Task: estimate the r2SCAN result for hexagonal Ga$_2$AuMg$_6$ (P$\bar{6}$2c).
Answer: volumetric mass density 4.55 g/cm^3, ΔE vs. competing phases 0 meV/atom, atomisation energy per atom 2.43 eV/atom and total DOS at the Fermi energy 0.33 per eV per atom

Q: What does r²SCAN+rVV10 give for rhombohedral YCs$_2$Se$_6$ (R$\bar{3}$)?
A: The volumetric mass density is 4.84 g/cm^3, the atomisation energy per atom is 3.53 eV/atom and the total DOS at the Fermi energy is 0.52 per eV per atom.

Q: What does r2SCAN give for cubic Tc$_2$Sc (Fd$\bar{3}$m)?
A: The average volume per atom is 17 Å³/atom.

Task: estimate the r2SCAN result for ScCuAsI (P-3m1).
Answer: enthalpy of formation -1.0 eV/atom

Task: estimate the r²SCAN+rVV10 result for HgMo3Se6 (P-6m2).
Answer: average volume per atom 21 Å³/atom

Task: estimate the DD-r²SCANH with spin-orbit coupling result for Ba2NF (R-3m).
Answer: excess of the smallest direct bandgap over the fundamental bandgap at the DD-r2SCANH level 0.00 eV

Q: What does phonons alone in PBEsol, at 300 K give for hexagonal AuThSi (P$\bar{6}$m2)?
A: The electron MFP at room temperature is 2.1 nm.

Task: estimate the r2SCAN result for cubic SnLaLi$_2$ (Fm$\bar{3}$m).
Answer: ρ(300 K) 32 μΩ-cm

Task: estimate the HSE06 result for Cr3Mn2ZnSi9 (C2).
Answer: calculated E$_{gap}$ 1.2 eV

Task: estimate the HSE06 result for BaAl4Te7 (Pmn21).
Answer: calculated E$_{gap}$ 2.4 eV

Q: What does r2SCAN give for hexagonal Bi$_5$Rh$_3$Cs (P6/mmm)?
A: The current spin polarization (I$_{maj}$ − I$_{min}$)/(I$_{maj}$ + I$_{min}$) is 12 %, the ω$_p$,min over all directions is 1.07 eV, the maximum plasma frequency over all directions is 1.79 eV, the ρ × λ is 53.3 10⁻¹⁶ Ω m², the ρλ along the best axis is 41.9 10⁻¹⁶ Ω m² and the worst-axis ρλ product is 116.8 10⁻¹⁶ Ω m².

Task: estimate the r2SCAN result for monoclinic CrPSe$_3$ (C2/m).
Answer: enthalpy of formation -0.4 eV/atom

Q: What does DD-r²SCANH with spin-orbit coupling give for ferroelectric cesium dihydrogen phosphate?
A: The calculated E$_{gap}$ is 9.9 eV.

Q: What does phonons alone in PBEsol, at 300 K give for perovskite NiCaH$_3$?
A: The electron MFP at room temperature is 55.5 nm.

Task: estimate the PBEsol result for tetragonal NbBa$_2$O$_4$ (I4/mmm) (wavelength: 633, thickness: 10).
Answer: CIELAB b* -12, C* 13, flat-surface solar absorptance 68 %, luminous transmittance in daylight (10 nm film) 95 %, hyperbolic window width ΔE 0.41 eV and reflectance contrast between polarisations at 633 nm 10 points

Experimentally, HoBi (Fm-3m) has a formation enthalpy of -224 kJ/mol (powder, 298 K, high-temperature direct synthesis calorimetry).
Task: estimate the r2SCAN result for HoBi (Fm-3m).
Answer: enthalpy of formation -1.1 eV/atom